NbNS (Pmmn, No. 59) by r²SCAN+rVV10 → lowest zone-centre optical mode frequency -25 1/cm, maximum zone-center phonon frequency with LO-TO splitting 729 1/cm
Zn₂Rh (Cmcm, No. 63) by DFT-r2SCAN → calculated E_gap 0.00 eV
antifluorite Li₂Se by vdW-DF3-opt2 → ρ 2.91 g/cm³ [experiment: density 2.91 g/cm³]
SnPbNa₂F₆ (R3, No. 146) by DFT-r2SCAN → maximum thickness-extensional electromechanical coupling k_t² 41.9 %, largest e_33 over all crystal orientations 1.52 C/m², highest e31,f of a substrate-clamped film 1.98 C/m², max. harvester FoM e31,f²/ε 19.9 GPa, hydrostatic piezoelectric coefficient d_h 32.6 pC/N, lowest principal piezoelectric d coefficient (E ∥ polar axis) 9.9 pC/N
Sc₂SrO₄ (Pnma, No. 62) by DFT-r2SCAN → conduction-band density of states effective mass 0.99 m_0, electron effective mass in the lightest direction 0.54 m_0, electron effective mass in the heaviest direction 1.67 m_0, energy of the next band above the CBM at the same k-point, relative to the CBM 0.59 eV, density of states effective mass of holes m_dh 3.78 m_0, effective hole mass m_h* along the direction of smallest mass 2.10 m_0
SnIBr (Pnma, No. 62) by r²SCAN, of the electrons alone, at long wavelengths → optical birefringence 0.337, optical index n 2.506
Mo₂LuCsO₈ (P-3m1, No. 164) by DFT-r2SCAN → calculated minimum direct energy gap 4.53 eV
RbAsF6 (R-3) by DFT-r2SCAN → high-frequency dielectric constant 1.97, lowest zone-centre optical mode frequency 78 1/cm, maximum zone-center phonon frequency with LO-TO splitting 716 1/cm
HfTl₂Cl₆ (Fm-3m, No. 225) by r²SCAN+rVV10 → ρ 5.49 g/cm³, E_coh 3.98 eV/atom [experiment: density 5.25 g/cm³]
SnCa₃F₄ (P4/mmm, No. 123) by r²SCAN+rVV10, for the best-conducting or the mean polarisation → energy of the lowest-lying plasmon mode for the most conducting or the mean polarization 2.44 eV
HgZn4O5 (C2/c) by DFT-r2SCAN → V/N 13.0 A^3/atom
Ta₂TiS₆ (P-31m, No. 162) by r²SCAN+rVV10, for the best-conducting or the mean polarisation → energy of the lowest-lying plasmon mode for the most conducting or the mean polarization 21.60 eV
AlLu (Cmcm, No. 63) by r²SCAN+rVV10 → max. atomic moment 0.13 μ_B, net magnetization 0.09 T, spin polarization ratio at the Fermi energy (absolute value) 21 %, energy of the lowest non-ferromagnetic order relative to the ferromagnetic state 12 meV per magnetic atom
KNi2AlO6 (C2/m), temperature: 300 by Boltzmann equation in PET-OMat, on a structure that the potential relaxed and DFT didn't → MLIP-BTE fraction of phonon thermal conductivity arising from intermode tunneling at 300 K 2 %, relative contribution of four-phonon processes to the scattering of heat-carrying modes at 300 K, from the Boltzmann transport equation with a machine-learned potential 8 %, Λ at κ_cum/κ_L = 0.5 (MLP-based phonon BTE, 300 K) 19.7 nm
NdLi₅B₁₆O₂₈ (P1, No. 1) by r²SCAN, Reuss's bound at 300 K → r2SCAN Reuss-averaged bulk modulus at 300 K 50.3 GPa
IrBaN (P4₂/mmc, No. 131) by r²SCAN+D3 → magnetization M 0.00 μB per atom
USrBa₂O₆ (R-3, No. 148) by DFT-PBEsol → calculated E_gap 2.34 eV
Nb₅Te₄ (I4/m, No. 87) by DFT-r2SCAN → V/N 22.2 A^3/atom [experiment: volume 21.63 Å³/atom (diffraction)]
GaBiO₃ (Pc, No. 7) by DFT-r2SCAN → r2SCAN high-frequency relative permittivity 5.04
MgHBr (R-3m) by DFT-r2SCAN → enthalpy of formation -0.90 eV/atom
AlW₂Sc₂C₂N (P6₃/mmc, No. 194) by DFT-r2SCAN → ρ 8.24 g/cm³, E_coh 6.30 eV/atom, DOS(E_F) 0.433 per eV per atom
IrY (Pnma, No. 62) by DFT-r2SCAN → transport spin polarization (negative if minority spins dominate) 0.0 %, lowest Drude plasma frequency in any crystal direction 1.20 eV, maximum directional plasma frequency ω_p,max 2.53 eV, ρλ 51.9 10⁻¹⁶ Ω m², product of bulk resistivity and mean free path along the most favourable axis 29.3 10⁻¹⁶ Ω m², (ρλ)_max (worst axis) 117.0 10⁻¹⁶ Ω m²
Pt₂TiLi (Fm-3m, No. 225) by DFT-r2SCAN → ρ 12.91 g/cm³, decomposition energy ΔE_d (compound minus competing phases) 41 meV per atom, E_coh 5.28 eV/atom, DOS(E_F) 0.63 per eV per atom
GaCsOBr₂ (P-4, No. 81) by DFT-r2SCAN → magnetization M 0.00 μB per atom